Computed values

With HISS+SOC, we obtain for rhombohedral C2 V1 W1 in R-3m, #166 (at the lattice parameters of WTiC2) a calculated VBM–CBM gap of 0.0 eV. With HSE, we obtain for cubic P4 Sn3 in P-43m, #215 a calculated VBM–CBM gap of 1.5 eV. Calculations on trigonal Cd1 S5 Se1 Zn5 in P3m1, #156 with CAM-B3LYP yield a calculated VBM–CBM gap of 5.1 eV. With GGA-PBEsol, we obtain for tetragonal Ca4 Cs2 K1 Rb1 Sb4 in I4mm, #107 (-1.5% strain along the [100] axis, no transverse cell relaxation) a calculated VBM–CBM gap of 1.5 eV. Calculations on orthorhombic ordered Mg0.5Hg0.5Te in Pmn2_1, #31 (under 2 GPa) with DD-PBE0 yield a calculated VBM–CBM gap of 1.4 eV. Calculations on orthorhombic C1 Si1 W2 in Pmc2_1, #26 (at the lattice parameters of Ti2CSi) with HSE yield a calculated VBM–CBM gap of 0.0 eV. With optB88-vdW, we obtain for monoclinic Ca2 N2 Ni1 in C2/m, #12 a calculated VBM–CBM gap of 0.0 eV. Calculations on cubic Cu2 Se1 in Pn-3m, #224 with HSE yield a calculated VBM–CBM gap of 2.8 eV. Measurements on Cu2 Se1 (fluorite, Fm-3m) find a band gap of 1.2 eV (300 K, direct, uncertain). Calculations on hexagonal Bi1 Fe1 V1 in P6_3/mmc, #194 with HSE12 (remark: doubtful: the cell isn't fully relaxed) yield a calculated VBM–CBM gap of 0.0 eV. With RS-DDH, we obtain for rhombohedral ordered Mg0.5Zn0.5O in R-3m, #166 ([0001]–[11-20] shear strain: +5.4%) a calculated VBM–CBM gap of 5.1 eV. When Mg0.5Zn0.5O (alloy, P63mc) is measured, the band gap is 4.5 eV (film). With evGW0@r²SCAN, we obtain for HfSe2IBr in C2 a calculated VBM–CBM gap of 2.8 eV. With GW (G0W0@LDA), we obtain for 1T-HfS2 in P-3m1, #164 a calculated VBM–CBM gap of 2.0 eV. When it is measured, the band gap is 1.96 eV (1T octahedral layered). Calculations on monoclinic Br1 Cl3 Li1 Rb1 Tl2 in Pm, #6 with GGA-PBEsol yield a calculated VBM–CBM gap of 3.2 eV. Calculations on Si3GeO8 in P-4 with r²SCAN yield a calculated VBM–CBM gap of 6.0 eV. With HSE, we obtain for Ti2Ru3Ni in R-3m a calculated VBM–CBM gap of 0.0 eV. With r²SCAN, we obtain for Pt2NiCuAl2 in R3m (+2.25% shear strain between [1-100] and [11-20]) a calculated VBM–CBM gap of 0.0 eV. With EV93, we obtain for Pb4CdS3Se2 in I4mm (+1.5% biaxial strain in the (110) plane) a calculated VBM–CBM gap of 0.7 eV. With RS-DDH+SOC, we obtain for CaHfGeO5 in C2/c (+3% biaxial strain in the (001) plane, other dimensions held) a calculated VBM–CBM gap of 6.3 eV. With GGA-PBEsol, we obtain for Li2InGaTe4 in I-4 a calculated VBM–CBM gap of 1.6 eV. Calculations on rhombohedral I4 Mg1 Ta1 in R-3m, #166 with SCAN+rVV10 (remark: doubtful: a missing or small moment may come from starting with too little spin, or none) yield a calculated VBM–CBM gap of 0.0 eV. Calculations on tetragonal P2 Sn1 Zn1 in P-4m2, #115 (under 2 GPa) with GGA-PBEsol yield a calculated VBM–CBM gap of 0.6 eV. Experimentally, P2 Sn1 Zn1 (I-42d) at ambient pressure has a band gap of 1.66 eV (298 K, direct). With HSE, we obtain for MgGa3 in I4/mmm a calculated VBM–CBM gap of 0.0 eV. Calculations on orthorhombic Ag2 Al1 Cu1 in Pmmm, #47 with HSE yield a calculated VBM–CBM gap of 0.0 eV. With HSE, we obtain for cubic In1 Lu1 Zn2 in Fm-3m, #225 a calculated VBM–CBM gap of 0.0 eV. Calculations on orthorhombic Co4 Hf1 Nb1 Si4 in Cmmm, #65 with HISS yield a calculated VBM–CBM gap of 0.0 eV. With HSE03+SOC, we obtain for tetragonal La1 Lu2 Zn1 in P4mm, #99 a calculated VBM–CBM gap of 0.0 eV. With r²SCAN, we obtain for KSbTe2 in R-3m a calculated VBM–CBM gap of 1.0 eV. Calculations on cubic antiperovskite Ca3GeO with HSE yield a calculated VBM–CBM gap of 0.5 eV. Experiment gives Ca3GeO (Imma) an optical gap of 0.8 eV (from a Tauc plot for a direct gap, at room temperature, by diffuse reflectance, on a pressed powder). With r²SCANh, we obtain for BaSiSe3 in C2/m a calculated VBM–CBM gap of 3.2 eV. With HSE, we obtain for tetragonal O4 Pt1 Sr3 in I4/mmm, #139 (at the lattice parameters of Ba3PtO4) a calculated VBM–CBM gap of 3.0 eV. With SCAN, we obtain for chalcopyrite MgGeP2 a calculated VBM–CBM gap of 1.7 eV. When MgGeP2 (sphalerite, F-43m) is measured, the band gap is 2.0 eV. With HSE, we obtain for MgGd3O in Pm-3m (remark: not the ground state) a calculated VBM–CBM gap of 0.0 eV.